crystal & symmetry & system & method & remark & volume per atom [Å³ per atom] & expt. \\
\hline
rock-salt TiC & Fm$\bar{3}$m & external pressure of 8 GPa & DFT-PBEsol & - & 9.6 & TiC (Fm-3m) at ambient pressure: volume 10.13 Å³/atom (diffraction) \\
TaTiRu$_3$Co$_3$ & P4mm & - & DFT-r2SCAN & - & 12.9 & - \\
K$_2$LiMnF$_6$ & Fm$\bar{3}$m & - & PET-OMat-S (machine-learned potential) & - & 13.5 & - \\
Zr2CAl MAX phase & P63/mmc & - & DFT-PBEsol & - & 17.1 & - \\
CuO & F$\bar{4}$3m & - & DFT-PBEsol & - & 11.2 & CuO (C2/c): volume 10.13 Å³/atom (diffraction) \\
ordered Sn$_{0.5}$Ge$_{0.5}$O$_2$ & Pmn2$_1$ & under uniaxial strain of -2% in the [100] direction & PET-OMAD-S (machine-learned potential) & - & 10.7 & - \\
Ti3GeO8 & Cmmm & +2.4% biaxial strain in the (010) plane & DFT-PBE & - & 10.9 & - \\
ordered K$_{0.5}$Li$_{0.5}$O$_4$I & R$\bar{3}$m & external pressure of 5 GPa & DFT-PBEsol & - & 13.7 & - \\
In$_4$Ga$_3$As$_7$ & R3m & -2% equibiaxial strain in (0001) & DFT-r2SCAN & - & 25.3 & - \\
Pd$_3$NiGe$_4$ & Pm & external pressure of 10 GPa & RPBE & - & 15.2 & - \\
Ca$_2$BiTaO$_6$ & I4/m & external pressure of 4 GPa & MACE-MPA-0 (machine-learned potential) & - & 14.1 & - \\
SbB7N8 & Amm2 & - & vdW-DF2 & - & 11.3 & - \\
CaSn & Cmcm & - & PET-OMat-S (machine-learned potential) & - & 30.8 & - \\
MoCo$_2$ & Fd$\bar{3}$m & -2.4% equibiaxial strain in (001) & DFT-PBEsol & - & 11.4 & - \\
W$_2$MoSi$_6$ & C222 & -2.4% equibiaxial strain in (100) & PET-OMat-S (machine-learned potential) & - & 13.1 & - \\
WZrS$_4$ & P$\bar{6}$m2 & +1.5% equibiaxial strain in (0001) & GFN1-xTB (tight binding) & doubtful: it relaxed to a cell whose proportions differ from the given one's by over 8% & 19.5 & - \\